Calculated properties

compound	symmetry	system	theory	remark	result	experiment
ZrHfPtSe6	R3	-	mBJ	-	electron effective mass 0.79 electron masses	-
AuAlSe<sub>2</sub>	R3m	-	PET-OMat-S (machine-learned potential)	-	shear modulus (Hill average) 7.73 GPa; Young's modulus (Hill average) 21.01 GPa; elastic constant C11 92.93 GPa; elastic constant C12 76.94 GPa; elastic constant C13 3.61 GPa; elastic constant C33 9.58 GPa	-
CdTiPAs	R3m	-	DFT (PBEsol)	-	theoretical band gap 0.59 eV	-
Li<sub>2</sub>VNbO<sub>6</sub>	Amm2	-	MACE-MPA-0 (machine-learned potential)	-	bulk modulus 61 GPa	-
PdCo<sub>2</sub>RuGe<sub>2</sub>	P-6m2	pressurized to 5 GPa	DFT (PBEsol)	-	theoretical band gap 0.00 eV	-
HgPbS2	P4/mmm	-	DFT (PBEsol)	-	volume 23.0 Å³ per atom	-
Nd<sub>5</sub>Co<sub>21</sub>B<sub>4</sub>	P6/mmm	-	DFT (PBE)	-	formation energy -0.18 eV per atom	-
TiSnO<sub>4</sub>	C2	-	hybrid DFT (HSE06)	-	theoretical smallest direct gap 3.907 eV	-
Sc2InN3	P-3m1	-	DFT (PBEsol)	-	elastic constant C33 384.6 GPa; elastic constant C44 102.4 GPa; Poisson's ratio (Hill average) 0.244; longitudinal speed of sound in a polycrystal 7.928 km/s; transverse speed of sound in a polycrystal 4.611 km/s; elastic Debye temperature 671.8 K	-
Y<sub>2</sub>Ni<sub>2</sub>SiTe	R3m	-3% biaxial strain parallel to (0001)	DFT (LDA)	-	strain normal to the (0001) plane 3.924 %	-
Sr2TiPbO6	P4/mmm	at 2.5 GPa	DFT (PBEsol)	-	change in volume -1.544 %	-
osbornite (TiN)	-	biaxially strained by +2% in the (001) plane, cell otherwise fixed	DFT (PBE)	-	density of states within about 0.2 eV of the Fermi level 0.431 states/eV per atom; mean Fermi velocity 6.934 10⁵ m/s	-
TaSiC<sub>2</sub>	P3m1	+1.2% biaxial strain parallel to (0001)	DFT (PBEsol)	-	lattice constant a 3.232 Å; lattice constant c 16.37 Å; density 7.841 g/cm³; mean distance to the nearest neighbour 1.966 Å; shortest distance from C to its first shell of neighbours 1.902 Å; longest distance from C to its first shell of neighbours 2.138 Å	-
ordered NiGe<sub>0.25</sub>Si<sub>0.75</sub>	R3	-	revPBE	-	volume 12.2 Å³ per atom	-
Pb₂HfRuO₆	P4/mmm, no. 123	-	SevenNet-l3i5 (machine-learned potential)	-	lowest optical phonon at the zone centre (negative if imaginary) -105.5 cm⁻¹	-
rocksalt TaC	-	-2.4% biaxial strain parallel to (001)	DFT (PBE)	without LO-TO splitting	highest zone-center phonon 620 cm⁻¹	-
WMo<sub>2</sub>	Fmmm	-	MACE-MPA-0 (machine-learned potential)	-	formation energy 0.00 eV per atom	-
Ca<sub>5</sub>CdO<sub>6</sub>	Cm	uniaxial strain ∥ [100]: -1.5%	DFT (PBEsol)	-	lattice constant a 11.49 Å; lattice constant b 3.994 Å; lattice constant c 8.256 Å; density 3.584 g/cm³; mean distance to the nearest neighbour 2.266 Å; shortest distance from Ca to its first shell of neighbours 2.258 Å	-
Ga2AlN3	P-3m1	at 8 GPa	GW (G₀W₀@PBE)	-	theoretical band gap 2.42 eV	Ga2AlN3 (alloy, P63mc): band gap = 4.09 eV (film, photoluminescence peak)
AlVC<sub>2</sub>	P3m1	+1% biaxial strain parallel to (0001)	DFT (PBEsol)	-	strain normal to the (0001) plane -0.564 %	-
Mg<sub>2</sub>Co<sub>3</sub>Ni<sub>3</sub>C<sub>2</sub>	P-4m2	-	DFT (PBEsol)	doubtful: it includes the strain energy of another functional's geometry	formation energy -0.12 eV per atom	-
Al2BiSb	P-4m2	-	DFT (PBE)	-	theoretical smallest direct gap 0.322 eV	-
infinite-layer CaCoO<sub>2</sub>	P4/mmm	uniaxial strain ∥ [100]: -2%	DFT (PBEsol)	-	density of states within about 0.2 eV of the Fermi level 0.727 states/eV per atom; mean Fermi velocity 2.847 10⁵ m/s; spin polarisation near the Fermi level -72.76 %; largest spin moment on one atom 1.673 μB; energy relative to the unstrained cell 2.808 meV/atom; uniaxial stress, positive in tension -4.458 GPa	-
CuO	P4<sub>2</sub>/mmc	-	DFT (PBE)	-	lattice constant a 2.952 Å; lattice constant c 5.160 Å; density 5.873 g/cm³; mean distance to the nearest neighbour 1.960 Å	CuO (tenorite, C2/c): density = 6.4 g/cm³
CaSb2Co2O7	C2	-	PBE+U	-	volume 16.4 Å³ per atom	-
Sr<sub>2</sub>ZrPbO<sub>6</sub>	P4/mmm	-	HSE06@PBE	-	theoretical smallest direct gap 3.422 eV	-
TaVO<sub>5</sub>	Pmc2<sub>1</sub>	cell parameters taken from TaNbO<sub>5</sub>	LDA+U	-	hole mass (harmonic mean over directions) 4.133 m_e	-
NbMo<sub>3</sub>N<sub>4</sub>	P-3m1	-	DFT (r2SCAN)	-	density of states within about 0.4 eV of the Fermi level 0.436 states/eV per atom	-
antiperovskite Mn3ZnC	Pm-3m	spins alternating (111) planes	PW91	-	density of states within about 0.4 eV of the Fermi level 0.914 states/eV per atom; largest spin moment on one atom 1.867 μB	Mn3ZnC (cubic, Pm-3m): ordered moment = 1.6 μB (for Mn, ferromagnetic cubic phase, between 233 K and 380 K)
PbTiO2S	P4mm	at 10 GPa	DFT (PBE)	-	hole mass (harmonic mean over directions) 0.326 m_e	-
PbSnSSe	R3m	+2% biaxial strain parallel to (0001)	PET-MAD-S 1.6 (machine-learned potential)	-	volume 27.6 Å³ per atom	-
Sc2TlBi3	P-6m2	-	BLYP	doubtful: it includes the strain energy of another functional's geometry	formation energy -0.31 eV per atom	-